Calculated properties

| crystal | space group | case | theory | remark | result | measured |
|---|---|---|---|---|---|---|
| GeBi2Se2Te2 | - | sheet | r2SCAN+rVV10 | doubtful | ionization energy 6.06 eV | - |
| trigonal PbSi3C4 | P3m1, #156 | +1.5% [11-20] uniaxial strain, lateral dimensions fixed | DFT (PBE) | without LO-TO splitting | highest zone-center phonon frequency 868 cm-1 | - |
| rhombohedral In2Ga2AlP5 | R3m, #160 | - | PBE+D3(BJ) | - | formation energy -0.36 eV/atom | - |
| Ba2TiMnO6 | P4/mmm | - | PET-OMat-S (machine-learned potential) | not the ground state | lowest optical phonon at the zone centre (negative if imaginary) -237.3 cm⁻¹ | - |
| orthorhombic WRe3O12 | Pmm2, #25 | - | rev-vdW-DF2 | - | theoretical band gap 0.00 eV | - |
| tetragonal zirconia | - | - | GW (G₀W₀@PBE) | - | theoretical smallest direct gap 5.663 eV | ZrO2 (tetragonal, P42/nmc): smallest direct gap = 5.87 eV (film, nanostructure, 5 nm layers in Al2O3 nanolaminate, Al2O3 absorption subtracted, optical transmission and reflection) |
| WN | P63mc | - | DFT-LDA | - | density of states within about 0.2 eV of the Fermi level 0.679 states/eV per atom; mean Fermi velocity 3.971 10⁵ m/s | - |
| rhombohedral Al4C2Ge | R3m, #160 | - | DFT-LDA | doubtful: it includes the strain energy of another functional's geometry | formation energy 0.15 eV/atom | - |
| Mo4S3Se5 | Pm | +0.5% uniaxial strain along [100] | PBE+D3(BJ) | doubtful | mean electron effective mass 0.57 m_e | - |
| tetragonal CoPt2Ni3Si6 | P4mm, #99 | - | DFT (PBEsol) | - | bulk modulus 198 GPa | - |
| rutile vanadium dioxide | P42/mnm, #136 | - | DFT (PBEsol) | - | density of states within about 0.2 eV of the Fermi level 0.503 states/eV per atom; spin polarisation near the Fermi level 83.03 %; largest spin moment on one atom 1.015 μB | - |
| tetragonal Sr2HfTiO6 | I4/m, #87 | +1.5% (001) biaxial strain | DFT (PBE) | - | lattice constant a 5.754 Å; lattice constant c 8.050 Å; density 6.200 g/cm³; mean distance to the nearest neighbour 2.132 Å; shortest distance from Ti to its first shell of neighbours 1.959 Å; longest distance from Ti to its first shell of neighbours 2.009 Å | - |
| rhombohedral ordered Cd0.5Zn0.5O | R3m, #160 | -1.5% (10-10) biaxial strain | DFT (PBE) | - | lattice constant c 16.91 Å; density 6.091 g/cm³; mean distance to the nearest neighbour 2.032 Å; shortest distance from Zn to its first shell of neighbours 1.953 Å; longest distance from Zn to its first shell of neighbours 2.069 Å; strain normal to the (10-10) plane 1.859 % | - |
| monoclinic Ga6SbBi5 | Cm, #8 | -1.5% strain applied along the [010] axis | DFT (PBEsol) | - | theoretical band gap 0.00 eV | - |
| rhombohedral Co2AgAl2 | R-3m, #166 | - | PET-OMat-S (machine-learned potential) | - | shear modulus (Hill average) 48.03 GPa; Young's modulus (Hill average) 127.6 GPa; elastic constant C11 182.3 GPa; elastic constant C12 106.5 GPa; elastic constant C13 71.97 GPa; elastic constant C33 251.8 GPa | - |
| ordered Hf0.5Zr0.5Se2 | - | 2D form | optB88-vdW | without LO-TO splitting | highest zone-center phonon frequency 245 cm-1 | - |
| tetragonal Ba2PbSnO6 | P4/mmm, #123 | - | DFT (PBEsol) | - | density 7.725 g/cm³; mean distance to the nearest neighbour 2.254 Å; lattice constant a 4.213 Å; lattice constant c 8.436 Å; mean distance from the Pb site to its 6 nearest neighbours 2.131 Å | - |
| C14 Laves phase ThMn2 | P63/mmc | +3% shear strain between [0001] and [1-100] | r2SCAN meta-GGA | - | theoretical band gap 0.00 eV | - |
| monoclinic In2AlAs3 | Pm, #6 | -1.2% strain applied along the [100] axis | DFT (PBE) | - | theoretical band gap 0.31 eV | - |
| monoclinic Sc5GaN6 | P2/m, #10 | - | PET-MAD-S 1.6 (machine-learned potential) | - | formation energy -1.87 eV/atom | - |
| orthorhombic GaAl2P2As | Imm2, #44 | strained +1.5% in shear between [001] and [100] | GFN1-xTB (tight binding) | without LO-TO splitting | highest zone-center phonon frequency 397 cm-1 | - |
| monoclinic HfCoNi2Si4 | Pm, #6 | +2% strain applied along the [100] axis | DFT (PBEsol) | - | longest distance from Co to its first shell of neighbours 2.439 Å; mean transverse strain -0.747 % | - |
| orthorhombic Ta2HfC3 | Immm, #71 | - | DFT-LDA | doubtful: it includes the strain energy of another functional's geometry | formation energy -0.81 eV/atom | - |
| hcp Sn | P63/mmc | at 4.5 GPa | WC | doubtful | mean Fermi velocity 13.40 10⁵ m/s | - |
| tetragonal ordered Sn0.25Si0.75 | P-4m2, #115 | +3% biaxial strain parallel to (001), zero out-of-plane strain | PBE0 | - | theoretical smallest direct gap 1.825 eV | - |
| rhombohedral GeSb2S2Te2 | R-3m, #166 | - | vdW-DF2 | - | volume 30.5 Å³/atom | - |
| cadmium telluride | - | - | PBE+D3 | doubtful | mean electronic relative permittivity 8.861; long-wavelength refractive index (mean over directions) 2.977 | electronic permittivity = 7.13, refractive index = 2.84 (at 1000 nm, wavelength approximate) |
| cubic lead sulfide | Fm-3m, #225 | lattice parameters set to BaS values | HSE06 hybrid DFT | - | theoretical band gap 1.53 eV | unstrained PbS (cubic, Fm-3m): band gap = 0.41 eV (298 K) |
| trigonal CdZnSSe | P3m1, #156 | +3% (11-20) biaxial strain | DFT-LDA | - | mean electron effective mass 0.08 m_e | - |
| AlB2-type TiB2 | P6/mmm | - | r2SCAN meta-GGA | - | volume 8.5 Å³/atom | volume = 8.59 Å³/atom (diffraction) |
| Ta3Nb2C5 | C2/m | - | SevenNet-0 (machine-learned potential) | without LO-TO splitting | highest zone-center phonon frequency 539 cm-1 | - |
| CdI2-type MgBr2 | P-3m1 | - | PBE+D3(BJ) | - | lattice constant a 3.814 Å; lattice constant c 6.263 Å; density 3.875 g/cm³; mean distance to the nearest neighbour 2.670 Å; shortest distance from Br to its first shell of neighbours 2.670 Å; longest distance from Br to its first shell of neighbours 2.670 Å | a = 3.82 Å (CdI2 type), density = 3.72 g/cm³ (trigonal) |